Simulation summary

## Fe2W3O12 (Pbcn, No. 60)
r2SCAN+U results
shear modulus: 30 GPa
tensile modulus: 71 GPa

## Cu2Al2Te3Se (C2, No. 5)
r2SCAN+rVV10 results
magnetic moment per atom: 0.00 Bohr magnetons per atom

## ZnAlON (Pmc21)
r2SCAN meta-GGA results
mean atomic volume: 11.0 Å³/atom

## RbB5C7N4 (P3m1)
HSE06 hybrid DFT results
theoretical bandgap energy: 0.60 eV

## CsTa2Se4 (Pmm2, No. 25)
r2SCAN meta-GGA results
shear modulus: 22 GPa
tensile modulus: 57 GPa

## ZrSn2S6 (P-31m, No. 162)
r2SCAN+rVV10 results
mean atomic volume: 23.4 Å³/atom

## LiTiV2F15 (R3c, No. 161), scheme: MBD-FI, parts: layers
HSE06+TS (on r2SCAN+U+rVV10's structures) results
remark: unreliable with an alkali metal
interlayer binding energy at the HSE06+TS level: 17.9 meV Å⁻²

## Sc2CuSi (I41md, No. 109)
r2SCAN+rVV10 results
energy above the lowest-energy combination of other phases: 39 meV/atom
electronic density of states at the Fermi level N(E_F): 0.56 per eV per atom

## BiSb3Te6 (R3m, No. 160)
r2SCAN+D4 results
shear modulus: 18 GPa
tensile modulus: 45 GPa
observed: BiSb3Te6 (alloy, R-3m): shear modulus = 20 GPa (ultrasonic pulse-echo); Bi0.5Sb1.5Te3 (alloy, R-3m): Young's modulus = 48 GPa (polycrystal, spark plasma sintered, grain size about 0.5 um, pulse-echo)

## CsLi3Ba4As3 (P-6m2, No. 187)
r2SCAN+rVV10 results
formation energy per atom: -0.95 eV atom⁻¹

## AlF3 (Pnma)
HSE06 hybrid DFT results
theoretical bandgap energy: 9.14 eV
observed: AlF3 (R-3c): band gap = 11.0 eV (approximate value)

## Al23O7 (C2/m, No. 12)
r2SCAN+rVV10 results
mean atomic volume: 14.1 Å³/atom

## Ba2ZnPoO6 (Fm-3m, No. 225)
r2SCAN meta-GGA results
mean atomic volume: 14.3 Å³/atom

## AgVO2(OH)2 (C2/c), (001) surface
r2SCAN+rVV10 results
surface energy: 0.26 J m⁻²

## ScPd2Cd (Fm-3m, No. 225)
r2SCAN meta-GGA results
magnetic moment per atom: 0.00 Bohr magnetons per atom

## W8Sb16O47S (P1, No. 1)
r2SCANh results
mean atomic volume: 14.5 Å³/atom